Simulation summary

Compound & Symmetry & System & Functional & Remark & Result & experiment \\
\hline
orthorhombic K$_2$YTe$_2$F & Cmmm, no. 65 & - & MS2 & - & mean electron effective mass 0.36 electron masses & - \\
rhombohedral SnSi$_4$C$_5$ & R3m, no. 160 & - & PBEsol & - & mean electron effective mass 0.39 electron masses & - \\
monoclinic TiSi$_3$O$_8$ & C2, no. 5 & pressure: 9 GPa & PBEsol & - & hole mass (harmonic mean over directions) 1.797 m_e & - \\
bulk Janus 3R-MoSSe & - & - & rev-vdW-DF2 & - & calculated band gap 0.8 eV & MoSSe (P3m1): optical gap 1.78 eV (film, 1 layer, 0 K, photoluminescence of the neutral exciton) \\
rhombohedral Sc$_3$InO$_6$ & R3, no. 146 & - & PBE & - & lattice constant a 5.418 Å; lattice constant c 14.51 Å; density 4.670 g/cm³; mean distance to the nearest neighbour 2.087 Å; shortest distance from O to its first shell of neighbours 2.076 Å; longest distance from O to its first shell of neighbours 2.303 Å & - \\
Pt$_2$STe & - & 2D sheet, uniaxial ε = +0.5% along the shortest lattice translation & PBEsol & - & calculated band gap 0.0 eV & - \\
bcc tantalum metal & - & pressure: 10 GPa & PBE & - & volume 17 Å³ per atom & Ta (Im-3m) at ambient pressure: volume 18.01 Å³/atom (diffraction) \\
orthorhombic Si$_2$P$_2$O & Cmc2$_1$, no. 36 & (001) in-plane biaxial strain of -1% & TPSS & - & mean electron effective mass 0.45 electron masses & - \\
orthorhombic boron nitride (BN) & Fmm2, no. 42 & -3% [001] uniaxial strain, lateral dimensions fixed & HSE06@PBE & - & calculated band gap 4.9 eV & unstrained BN (h-BN, P63/mmc): band gap 6.1 eV \\
tetragonal Zn$_2$SSe & P$\bar{4}$m2, no. 115 & - & r2SCAN & - & volume 21 Å³ per atom & - \\
GaAlN2 & P3m1 & - & PBEsol & - & lattice constant a 3.147 Å; lattice constant c 15.28 Å; density 4.740 g/cm³; mean distance to the nearest neighbour 1.911 Å & - \\
monoclinic Hf$_2$ZrTaSe$_8$ & P2/m, no. 10 & -0.5% [010] uniaxial strain & r2SCAN+D3(BJ) & doubtful & density of states within about 0.4 eV of the Fermi level 0.239 states/eV per atom & - \\
hexagonal close-packed zinc metal & - & (11$\bar{2}$0) in-plane biaxial strain of +2.25% & vdW-DF & doubtful & energy relative to the unstrained cell 9.559 meV/atom & - \\
Hg2ZnSTe2 & Imm2 & - & PBEsol & - & lowest optical phonon at the zone centre (negative if imaginary) 14.50 cm⁻¹ & - \\
trigonal CdHgSSe & P3m1, no. 156 & - & PBE+D3(BJ) & doubtful: it includes the strain energy of another functional's geometry & formation energy -0.4 eV per atom & - \\
monoclinic IrRuNi$_2$Si$_4$ & Pm, no. 6 & - & PBEsol & - & density of states within about 0.2 eV of the Fermi level 0.350 states/eV per atom & - \\
K2NiF4-type Ba$_2$ZrO$_4$ & - & - & vdW-DF & - & volume 18 Å³ per atom & volume 17.16 Å³/atom (diffraction) \\
trigonal Ga$_2$NAs & P3m1, no. 156 & - & PBEsol & - & shear modulus (Hill average) 43.68 GPa; Young's modulus (Hill average) 113.9 GPa; elastic constant C11 145.5 GPa; elastic constant C12 71.78 GPa; elastic constant C13 60.84 GPa; elastic constant C33 201.3 GPa & - \\
GaAlS3 & Pmn21 & - & MACE-MPA-0+D3(BJ) (machine-learned potential) & - & formation energy -0.8 eV per atom & - \\
monoclinic SbNiS$_3$ & C2/m, no. 12 & - & rVV10 & - & lattice constant a 6.784 Å; lattice constant b 10.76 Å; lattice constant c 6.094 Å; density 4.542 g/cm³; mean distance to the nearest neighbour 2.389 Å; β of the conventional cell 114.5 ° & - \\
tetragonal IrCuAl$_2$ & P4/mmm, no. 123 & - & MACE-MPA-0 (machine-learned potential) & - & lowest optical phonon at the zone centre (negative if imaginary) 97.86 cm⁻¹ & - \\
Ba3Ti2SnO9 & P4/mmm & +2.4% biaxial strain in the (100) plane, other dimensions held & PBE+U & - & calculated smallest direct gap 1.653 eV & - \\
HfNbCN & P4/mmm & +1.5% biaxial strain in the (001) plane & PBEsol & without LO-TO splitting & highest zone-center phonon frequency 620 cm⁻¹ & - \\
rhombohedral Si$_2$C$_3$ & R3m, no. 160 & pressure: 3 GPa & rev-vdW-DF2 & - & volume 10 Å³ per atom & - \\